tetragonal Ti5Ir (P4/mmm, tetragonal)
functional: DFT-PBEsol
length of lattice vector a: 3.016 Å
c: 10.46 Å
mass density: 7.529 g/cm^3
average nearest-neighbor distance: 2.726 Å

wolframite-type GaTaO4 (P2/c, monoclinic)
functional: DFT (r2SCAN)
length of lattice vector a: 4.602 Å
cell parameter along the b axis: 5.586 Å
c: 4.978 Å
mass density: 8.166 g/cm^3
average nearest-neighbor distance: 1.931 Å
angle between the a and c axes of the conventional cell: 90.53 degrees
measured: a = 4.594, b = 5.572, c = 4.968 Å (powder XRD, on the paper's own axes)

ZnV2O4 (I41/amd)
functional: DFT-PBEsol
length of lattice vector a: 5.848 Å
c: 8.395 Å
mass density: 5.350 g/cm^3
average nearest-neighbor distance: 1.953 Å
shortest V nearest-neighbour distance: 1.994 Å
longest V–neighbour distance in the first coordination sphere: 2.019 Å
measured: a = 5.953, c = 8.374 Å (1.8 K, neutron powder diffraction); ZnV2O4 (spinel, Fd-3m): density 5.16 g/cm³ (X-ray density)

SrZrN2 (I-42d), at 6 GPa
functional: hybrid DFT (HSE06)
length of lattice vector a: 5.815 Å
c: 7.809 Å
mass density: 5.203 g/cm^3
average nearest-neighbor distance: 2.175 Å
shortest Sr nearest-neighbour distance: 2.534 Å
longest Sr–neighbour distance in the first coordination sphere: 2.534 Å

Ru2NiAgAl6 (Amm2)
functional: DFT (r2SCAN)
length of lattice vector a: 4.421 Å
cell parameter along the b axis: 4.424 Å
c: 14.15 Å
mass density: 6.370 g/cm^3
average nearest-neighbor distance: 2.555 Å

Sn3GeSe4 (P2/c)
functional: DFT-PBEsol
length of lattice vector a: 7.175 Å
cell parameter along the b axis: 8.278 Å
c: 7.166 Å
mass density: 6.164 g/cm^3
average nearest-neighbor distance: 2.876 Å
angle between the a and c axes of the conventional cell: 109.5 degrees

rhombohedral LiNO3 (R-3c, rhombohedral), +1.5% strain applied along the [1-100] axis
functional: DFT-PBEsol
length of lattice vector a: 4.737 Å
c: 14.85 Å
mass density: 2.403 g/cm^3
average nearest-neighbor distance: 1.433 Å
shortest N nearest-neighbour distance: 1.261 Å
longest N–neighbour distance in the first coordination sphere: 1.261 Å
measured: unstrained LiNO3 (R-3c): a = 4.692, c = 15.22 Å; unstrained LiNO3 (hexagonal, R-3c): density 2.38 g/cm³

monoclinic C6H6N2O4S (Cc, monoclinic)
functional: HSE06+D3
length of lattice vector a: 7.350 Å
cell parameter along the b axis: 14.45 Å
c: 7.268 Å
mass density: 1.744 g/cm^3
average nearest-neighbor distance: 1.179 Å
angle between the a and c axes of the conventional cell: 93.51 degrees